GaAl3As4 (space group Amm2), under uniaxial strain of +3% in the [100] direction | r2SCAN+D3(BJ)-ATM | volume: 22.9 Å³/atom
L12 AgPt3, under uniaxial strain of -4.5% in the [001] direction | EAM (force field) | volume: 15.0 Å³/atom [observed: unstrained AgPt3 (Pm-3m): volume 14.83 Å³/atom (diffraction)]
Au (space group Fm-3m) | PBE | volume: 18.0 Å³/atom [observed: volume 16.88 Å³/atom (293 K, diffraction)]
LaTiO2Se (space group P4/mmm) | PW91+U | volume: 16.9 Å³/atom
FePd (iron palladium) (space group P6_3/mmc), (0001)-plane biaxial strain: -2% | MEAM (force field) | volume: 13.4 Å³/atom
ZrWO5 (space group Pmm2) | PET-OMat-S (machine-learned potential) | volume: 13.7 Å³/atom
rock-salt erbium monoantimonide (space group Fm-3m) | PET-OMat-S (machine-learned potential) | volume: 29.2 Å³/atom [observed: volume 28.46 Å³/atom (diffraction)]
Ba3Ti2SnO9 (space group Cmmm), under uniaxial strain of +2.4% in the [100] direction | r2SCAN+D3(BJ)-ATM | volume: 13.3 Å³/atom
TiNbInC (space group P6_3mc) | PBE | volume: 15.5 Å³/atom
InAlO3 (space group R3c), (10-10)-plane biaxial strain: -0.5% | PBE | volume: 10.5 Å³/atom
Si3C (space group R3m), under uniaxial strain of -1.5% in the [1-100] direction | LDA | volume: 13.8 Å³/atom
rock-salt titanium(IV) carbide | LAK | volume: 10.4 Å³/atom [observed: volume 10.13 Å³/atom (diffraction)]
cubic perovskite strontium zirconium trioxide | PBEsol | volume: 14.1 Å³/atom [observed: SrZrO3 (Pnma): volume 13.79 Å³/atom (diffraction)]
Ga5AlSb6 (space group P3m1), pressurized to 6 GPa | MACE-MPA-0 (machine-learned potential) | volume: 27.1 Å³/atom
Au4PbSiP4 (space group Amm2) | PBE | volume: 21.0 Å³/atom
InBN2 (space group P3m1) | PBE | volume: 10.7 Å³/atom
MoCu (space group P4/nmm) | PBE | volume: 14.2 Å³/atom
PrNi2B2C (space group I4/mmm), (110)-plane biaxial strain: +1.2% | PBEsol | volume: 11.0 Å³/atom
K2TaSbO6 (space group P4/mmm) | SevenNet-l3i5 (machine-learned potential) | volume: 13.0 Å³/atom
HfZrTiSiO8 (space group P2), (100)-plane biaxial strain: +1% | LDA | volume: 11.7 Å³/atom
CdHgSe2 (space group P3m1) | SevenNet-0 (machine-learned potential) | volume: 30.5 Å³/atom
Ti2Rh5Ni2Al5 (space group P4mm) | PBEsol | volume: 13.2 Å³/atom
chlorargyrite (silver monochloride) | PET-MAD-S 1.6+D3(BJ) (machine-learned potential) | volume: 20.9 Å³/atom [observed: volume 21.33 Å³/atom (diffraction)]
Sr2SnZrO6 (space group P4/mmm), pressurized to 9 GPa | PBEsol | volume: 13.0 Å³/atom